Experiment gives SnO2 (tetragonal, P42/mnm) a formation enthalpy of -580.7 kJ/mol (298 K).
Q: What does PBEsol+D3(BJ) give for tetragonal SnO2 (tin dioxide) [I4/m, tetragonal] (remark: doubtful: it includes the strain energy of another functional's geometry)?
A: The formation energy from the elements is -1.60 eV/atom.

Task: estimate the DFT-PBEsol result for monoclinic ordered Si0.75Ge0.25O2 [C2, monoclinic].
Answer: formation energy from the elements -2.55 eV/atom

Q: What does PBE+D4 give for N incorporated on the C sublattice (site 4 of 7) in 21R-silicon carbide (14.3% N) (remark: doubtful)?
A: The net spin magnetisation per cell is 0.219 μB and the max. atomic spin moment m_s is 0.113 μB.

Task: estimate the DFT-PBEsol result for Pb incorporated on the Li sublattice in rhombohedral LiVO3 (lithium metavanadate) [R-3, rhombohedral] (12.5% Pb).
Answer: net spin magnetisation per cell 0.999 μB and max. atomic spin moment m_s 0.555 μB

In the lab, CdSe (wurtzite, P63mc) shows an ionisation energy of 6.62 eV (photothreshold).
Q: What does DFT-PBEsol give for a wurtzite cadmium selenide(11-20) slab [P6_3mc, hexagonal] (8.6 Å film)?
A: The ionisation energy is 5.84 eV.

Q: What does DFT-PBEsol give for the (010) surface of marcasite-type RuAs2 [Pnnm] (6.2 Å film)?
A: The surface energy σ is 1.52 J/m2.

Q: What does DFT-PBE give for a rhombohedral HfNb2VC4(11-20) slab [R3m, rhombohedral] (7.9 Å film)?
A: The work function φ is 3.71 eV.

Q: What does DFT-r2SCAN give for Ba2ZrTiO6 [P4mm] (remark: doubtful)?
A: The reciprocal of the direction-averaged inverse hole effective mass is 1.283 m0.

As measured, KNbS2 (P63/mmc) has a = 3.345, c = 16.22 Å.
Q: What does DFT-PBEsol give for hexagonal KNbS2 [P6_3/mmc, hexagonal]?
A: The unit cell dimension a is 3.418 Å, the cell length c is 15.43 Å, the D_calc is 4.172 g/cm³, the average nearest-neighbor distance ⟨d_NN⟩ is 2.634 Å and the minimum distance between any two atoms is 2.494 Å.

Task: estimate the DFT (LDA) result for a sheet of As2Se3 [C2/m] (1 layer).
Answer: reciprocal of the direction-averaged inverse hole effective mass 0.690 m0

Q: What does r2SCANh give for trigonal InGa3B2P6 [P3m1, trigonal]?
A: The calculated largest gap near E_F is 0.936 eV and the calculated energy gap between occupied and unoccupied states is 0.936 eV.

Task: estimate the DFT-PBE result for the (001) surface of FeB-type TiSi [Pnma] (7.4 Å film).
Answer: electronic density of states near the Fermi level (within about 0.2 eV) 1.031 states/eV per atom

Q: What does RPBE give for Sb incorporated on the Mo sublattice in trigonal NbMoS2Se2 [P3m1, trigonal] (1 in 4) (remark: doubtful: it includes the strain energy of another functional's geometry)?
A: The substitutional energy is 3.94 eV.

Q: What does DFT-r2SCAN give for a trigonal Ti2TaW3(11-20) slab [P3m1, trigonal] (6.7 Å film)?
A: The calculated bandgap energy is 0.00 eV.

Q: What does DFT-r2SCAN give for an orthorhombic CoFe(100) slab [Cmmm, orthorhombic] (8.3 Å film)?
A: The work function φ is 3.81 eV.

Task: estimate the DFT-PBEsol result for a (110) film of NiPd (about 8 Å thick ({100} on the underlying cubic axes), with Cu for the outermost Ni).
Answer: average nearest-neighbor distance ⟨d_NN⟩ 2.569 Å, thickness t measured between outermost atomic centres 5.710 Å and first-neighbor distance from a substitutional site to the film's host atoms 2.549 Å

Task: estimate the DFT-PBE result for monoclinic HfVSe4 [P2/m, monoclinic].
Answer: net spin moment 0.19 μB per atom

Task: estimate the DFT-HSE06 result for a trigonal Sc2InGaO6(10-10) slab [P-3m1, trigonal] (5.8 Å film).
Answer: ionisation energy 6.87 eV

In the lab, SnO (P4/nmm) shows a formation enthalpy of -68.4 kcal/mol (single crystal, 298 K).
Q: What does rev-vdW-DF2 give for α-tin monoxide [P4/nmm, tetragonal] (remark: doubtful: it includes the strain energy of another functional's geometry)?
A: The formation energy from the elements is -1.49 eV/atom.

Q: What does SevenNet-0 (machine-learned potential) give for a neutral O vacancy (next to 1 Al and 3 Zn) in rhombohedral ScZnAlO4 [R3m, rhombohedral] (under -3% of biaxial strain in the (0001) plane (on the ordered crystal's own axes), 28-atom cell, from the pure elements)?
A: The formation enthalpy is 4.12 eV.

Q: What does DFT-PBE give for trigonal ordered Sc0.5In0.5N [P3m1, trigonal] (under +3.6% of biaxial strain in the (0001) plane) (remark: doubtful)?
A: The cell length c is 5.215 Å.

Q: What does rVV10 give for orthorhombic MgGe5O6 [Pmm2, orthorhombic]?
A: The V/N is 15.6 A^3/atom.

Q: What does DFT-PBEsol give for orthorhombic PdSeS [Pca2_1, orthorhombic]?
A: The formation energy from the elements is -0.29 eV/atom.

Q: What does DFT-PBEsol give for monoclinic ordered Ta0.25Nb0.75P [Cm, monoclinic]?
A: The formation energy from the elements is -1.08 eV/atom.

Q: What does DFT-r2SCAN give for tetragonal NbNiAl2 [I-4m2, tetragonal]?
A: The electronic density of states near the Fermi level (within about 0.2 eV) is 0.831 states/eV per atom and the average band velocity magnitude at E_F is 3.153 10⁵ m/s.

Task: estimate the DFT-PBEsol result for a sheet of PtS2 [P-3m1] (1 layer).
Answer: electron affinity (EA) 4.38 eV

Q: What does DFT-PBEsol give for rhombohedral ZnCd3Te3Se [R3m, rhombohedral]?
A: The reciprocal of the direction-averaged inverse hole effective mass is 0.167 m0 and the ΔH_mix relative to ZnCd3Te4 (P-43m) and ZnCd3Se4 (P-43m) is 11.27 meV atom⁻¹.

Task: estimate the DFT-PBE result for an orthorhombic ordered Si0.5Ge0.5(100) slab [Pmma, orthorhombic] (4.0 Å film, hydrogen-capped).
Answer: electron affinity (EA) 2.92 eV

Task: estimate the DFT-PBEsol result for AgPd2AuSn2 [P-3m1].
Answer: unit cell dimension a 4.643 Å and cell length c 5.661 Å

Experimentally, MgWO4 (P2/c) has a volume of 11.00 Å³/atom (diffraction).
Task: estimate the DFT-PBEsol result for wolframite-type magnesium tungstate.
Answer: V/N 11.0 A^3/atom

Task: estimate the DFT-PBEsol result for a neutral Sn vacancy (site 1 of 2) in orthorhombic ordered Sn0.75Ge0.25O2 [Cmmm, orthorhombic] (24-atom cell).
Answer: max. atomic spin moment m_s 0.433 μB

Experimentally, bulk Ru (P63/mmc) has a band gap of 0 eV (a metal, no gap).
Q: What does revPBE give for a (111) slab of cubic Ru (ruthenium) [Fm-3m, cubic] (8.7 Å film)?
A: The calculated bandgap energy is 0.00 eV.